{"formula": "cubic zinc disulfide", "sg": "Pa-3", "case": "on the r2SCAN structure", "xc": "G₀W₀@PBE", "calculated lowest direct bandgap [eV]": 2.89}
{"formula": "tetragonal lead(II) oxide", "sg": "P4/nmm", "xc": "r2SCAN0", "calculated lowest direct bandgap [eV]": 3.93, "lab value": "smallest direct gap = 2.84 eV (300 K, optical absorption)"}